Computed values

crystal & space group & case & theory & remark & calculated bandgap [eV] & observed \\
\hline
cubic KTO & Pm-3m, no. 221 & started as P4mm & DFT-HSE06 & - & 3.09 & band gap 3.6 eV (n-type) \\
HfZrN & Pmn21 & - & DFT-HSE06 & - & 0.00 & - \\
monoclinic ordered SrCaMgSbAs0.5P0.5 & Cm, no. 8 & - & HISS & - & 1.62 & - \\
rhombohedral Ir2Nb3V3 & R32, no. 155 & - & DFT (LDA) & - & 0.00 & - \\
AgSn2 & Fm-3m & on the lattice of CuSn2 & DFT-HSE06 & - & 0.00 & - \\
Nb4CSb2P & P-3m1 & - & DFT-HSE06 & - & 0.00 & - \\
tetragonal HfHg3Ti2 & P4/mmm, no. 123 & - & DFT-HSE06 & - & 0.00 & - \\
trigonal In2NTi6 & P-3m1, no. 164 & on the lattice of Ti6Al2N & DFT-HSE06 & - & 0.00 & - \\
orthorhombic H2KPdRb & Cmcm, no. 63 & - & DFT-HSE06 & - & 1.67 & - \\
Mg7Ga & Fm-3m & - & DFT-HSE06 & - & 0.00 & - \\
Ti2Se & P63/mmc & - & DFT-HSE06 & - & 0.00 & - \\
trigonal ordered HfS0.25Se1.75 & P3m1, no. 156 & - & optB86b-vdW & - & 0.44 & - \\
rhombohedral indium monosulfide & R3m, no. 160 & -2.4% biaxial strain in the (0001) plane & HSE06+D3(BJ) & - & 2.17 & unstrained InS (Pnnm): band gap 1.9 eV (single crystal, 300 K, optical measurements) \\
monoclinic lanthanum tungsten nitride & P21/m, no. 11 & - & B3PW91 & - & 3.05 & LaWN3 (R3c): band gap 1.2 eV (powder) \\
D019 Ir3Mo & - & +2.4% biaxial strain in the (11-20) plane, other dimensions held & DFT-r2SCAN & - & 0.00 & - \\
trigonal MoNbSSe3 & P3m1, no. 156 & - & TASK & - & 0.00 & - \\
spinel zinc gallate & Fd-3m, no. 227 & at 1.5 GPa & DFT-HSE06 & - & 4.41 & - \\
monoclinic calcium metatantalate & C2/m, no. 12 & - & rVV10 & - & 4.29 & CaTa2O6 (phase not stated): band gap 4.0 eV \\
trigonal tin carbide & P3m1, no. 156 & - & DFT-HSE06 & - & 1.67 & - \\
tetragonal MgRhZr2 & P4mm, no. 99 & +1.5% uniaxial strain along [110] & DFT-PBEsol & - & 0.00 & - \\
cubic Os2PbTi & Fm-3m, no. 225 & - & DFT-HSE06 & doubtful & 0.53 & - \\
Cd3Be3S2Se4 & P3m1 & - & B3LYP & - & 2.35 & - \\
rhombohedral ordered In0.5Ga0.5P & R3m, no. 160 & on the lattice of InGaAs2 & HISS & - & 1.41 & unstrained In0.5Ga0.5P (alloy, F-43m): band gap 1.9 eV (295 K) \\
rhombohedral CaF6Re & R-3, no. 148 & -1% biaxial strain in the (11-20) plane & DFT-HSE06 & - & 4.04 & - \\
tetragonal cadmium fluoride & P42/mnm, no. 136 & - & DFT-r2SCAN & - & 3.57 & CdF2 (Fm-3m): band gap 8.0 eV (approximate) \\
Te2Se & R3m & +2.4% biaxial strain in the (0001) plane, other dimensions held & PBEsol+D3(BJ) & - & 0.25 & - \\
AlB2P2As & I-4m2 & +3% biaxial strain in the (100) plane & revM11 & - & 5.59 & - \\
rhombohedral Al3PtTi2 & R-3m, no. 166 & - & DFT-HSE06 & - & 0.00 & - \\
cubic ordered Ni2Sn0.5Si0.5O4 & F-43m, no. 216 & - & DD-r2SCANH & - & 3.37 & - \\
cubic AlFe2Mn & Fm-3m, no. 225 & - & DFT-HSE06 & not the ground state & 0.00 & - \\
cubic AlIrNbTi & F-43m, no. 216 & on the lattice of NbIrCuAl & DFT (LDA) & - & 0.00 & - \\
CuAlF5 & Immm & - & vdW-DF2 & doubtful: the gap is so narrow that the bands may be crossed or inverted & 0.06 & - \\